Computed values

DFT-PBEsol gives the (11-20) facet of trigonal LaYO3 (lanthanum yttrium oxide) in P3m1, no. 156 (slab thickness = 3.8 Å) a surface energy γ of 1.02 J m-2. DFT-PBE predicts that a neutral Sn-site vacancy in orthorhombic SnSiO4 in Cmmm, no. 65 (24-atom supercell, referenced to the pure elements) (remark: doubtful: it includes the strain energy of another functional's geometry) has a defect formation energy of 7.82 eV. PBE+D3(BJ) predicts that the (001) surface of Cu2Sb in P4/nmm (18.4 Å film) (remark: doubtful) has an electronic DOS in a window of about ±0.2 eV centered on the Fermi energy of 0.384 states/eV per atom. AM05 predicts that Ge on the Al site in orthorhombic CsAlH4 (cesium aluminum hydride) in Pnma, no. 62 (1 out of 4) (remark: doubtful: it includes the strain energy of another functional's geometry) has a substitution energy of 1.66 eV. DFT-PBE predicts that tetragonal BaSrBiSb5 (barium strontium bismuth antimonide) in P4/mmm, no. 123 (remark: doubtful) has an electronic DOS in a window of about ±0.4 eV centered on the Fermi energy of 0.608 states/eV per atom. DFT-PBEsol predicts that a (11-20)-oriented trigonal Ga2BAs3 surface in P3m1, no. 156 (slab thickness = 5.8 Å) (remark: doubtful: it includes the strain energy of another functional's geometry) has a surface energy γ of 0.62 J m-2. SevenNet-0 (machine-learned potential) predicts that rhombohedral NaLiTaNbO6 in R3, no. 146 has a second-order elastic constant C44 of 18.63 GPa, a highest zone-center phonon frequency of the computed cell of 762.6 cm^-1, an energy relative to the composition-weighted average of NaLiNb2O6 and NaLiTa2O6 in their R3 forms of 1.719 meV/atom, a ν_VRH of 0.302, a longitudinal acoustic velocity (polycrystalline average) of 4.552 km s⁻¹ and a polycrystalline transverse sound velocity of 2.425 km s⁻¹. DFT-PBEsol predicts that tetragonal Al-Mn-Cu compound Al2MnCu in P4/mmm, no. 123 has an atomic volume of 12.7 A^3/atom. HSE06@PBE predicts that the (110) facet of CdTe (cadmium telluride) (slab thickness = 13.8 Å) has an ionization potential (IP) of 5.64 eV. Experimentally, it has an ionisation energy of 5.78 eV ((110) face). DFT-PBEsol gives the (100) surface of Ca4Bi2O in I4/mmm (9.4 Å film) an average nearest-neighbor distance of 2.669 Å, a distance between the top and bottom atomic planes of the slab of 7.707 Å and a min. internuclear distance of 2.316 Å. PET-MAD-S 1.6 (machine-learned potential) predicts that tetragonal Ga3As2Sb in I-4m2, no. 119 has an atomic volume of 24.8 A^3/atom. DFT (LDA) predicts that body-centered tetragonal In has an electronic DOS in a window of about ±0.2 eV centered on the Fermi energy of 0.463 states/eV per atom and a ⟨v_F⟩ of 14.09 10⁵ m/s. PBE+D3(BJ) predicts that trigonal HfSTe in P3m1, no. 156 has a unit cell dimension a of 3.738 Å, a unit cell dimension c of 6.231 Å, a volumetric mass density of 7.449 g/cm3, an average nearest-neighbor distance of 2.651 Å and a mean interlayer d-spacing of 6.231 Å. MACE-MPA-0 (machine-learned potential) predicts that a free-standing 2D crystal of InGa7Se5S3 has a mixing enthalpy ΔH_mix with respect to In8Se5S3 and Ga8Se5S3 in the same 2D structure of 9.038 meV/atom. DFT-PBEsol predicts that trigonal Ba2SrSi6 (barium strontium silicide) in P-3m1, no. 164 has a second-order elastic constant C33 of 71.68 GPa, a second-order elastic constant C44 of 52.14 GPa, a ν_VRH of 0.232, a longitudinal acoustic velocity (polycrystalline average) of 5.175 km s⁻¹, a polycrystalline transverse sound velocity of 3.057 km s⁻¹ and a Θ_D (elastic) of 350.2 K. HSE06@PBE predicts that a free-standing 2D crystal of monoclinic AlCl3 (aluminum chloride) in C2/m, no. 12 (thickness of 2 layers) has an ionization potential (IP) of 8.81 eV. r2SCAN+D3(BJ) predicts that trigonal NbSnS4 (niobium tin sulfide) in P-3m1, no. 164 has a unit cell dimension a of 3.522 Å and a unit cell dimension c of 11.76 Å. DFT (LDA) gives a (001)-oriented TiO2-B surface (slab thickness = 12.5 Å) (remark: doubtful: it includes the strain energy of another functional's geometry) a surface energy γ of 0.77 J m-2. In the lab, TiO2 (rutile, P42/mnm) shows a mean surface energy of 2.2 J/m² (anhydrous surface). DFT-PBEsol gives W on the Re site in hexagonal ReB2 (1 out of 8) an electronic DOS in a window of about ±0.4 eV centered on the Fermi energy of 0.222 states/eV per atom. DFT-PBEsol predicts that LaTi3Si4 in Pm has an electronic DOS in a window of about ±0.4 eV centered on the Fermi energy of 0.632 states/eV per atom. rev-vdW-DF2 predicts that the (100) facet of orthorhombic HfPtGe2 (hafnium platinum germanide) in Pmn21, no. 31 (slab thickness = 3.9 Å) has an electron affinity χ of 4.31 eV. DFT-PBE predicts that a neutral In-site vacancy (next to 4 As) in trigonal In3NAs2 in P3m1, no. 156 (24 atoms/cell) has an electronic DOS in a window of about ±0.4 eV centered on the Fermi energy of 0.288 states/eV per atom. MS2 gives a slab model of the (110) surface of GaN (gallium nitride) (~11 Å thick, outermost Ga replaced by B) a calculated minimum direct band gap of 1.810 eV. SevenNet-0 (machine-learned potential) gives Ni on the Pt site in cubic Pt-Hg-Sn compound PtHgSn in F-43m, no. 216 (1 out of 8) a substitution energy of 0.75 eV. DFT-PBE predicts that Cd on the Al site in α-RbAlF4 in P4/mbm, no. 127 (1 out of 4) has a net spin magnetization integrated over the cell of 1 Bohr magnetons and a largest single-site spin moment (m_max) of 0.197 Bohr magnetons. optB88-vdW predicts that a (001)-oriented B31 NiSi surface (slab thickness = 8.3 Å) has an electronic DOS in a window of about ±0.2 eV centered on the Fermi energy of 0.438 states/eV per atom. HSE06@PBE predicts that the (010) surface of Ag4SeTe in Pc (4.3 Å film) has an ionization potential (IP) of 5.67 eV. DFT-PBEsol predicts that orthorhombic TiSe (titanium selenide) in Pnma, no. 62 has an atomic volume of 16.8 A^3/atom. When it is measured, the volume is 17.56 Å³/atom (diffraction). r2SCAN+D3(BJ) gives rhombohedral ZnGa2S4 (zinc gallium sulfide) in R-3m, no. 166 an atomic volume of 20.1 A^3/atom. PBE+D3 predicts that a substitutional As atom in t-Te (1 out of 27) (remark: doubtful: it includes the strain energy of another functional's geometry) has a substitution energy of 0.07 eV. rev-vdW-DF2 predicts that As on the S site (site 2 of 3) in trigonal Sn2S3Te in P3m1, no. 156 (1 out of 12) has a substitution energy of 1.32 eV. DFT-HSE06 gives a sheet of 4H-SnS2 in P63mc (3 layers) a calculated band gap of 2.29 eV. When bulk SnS2 (4-layer polytype, P63mc) is measured, the band gap is 2.22 eV (optical absorption).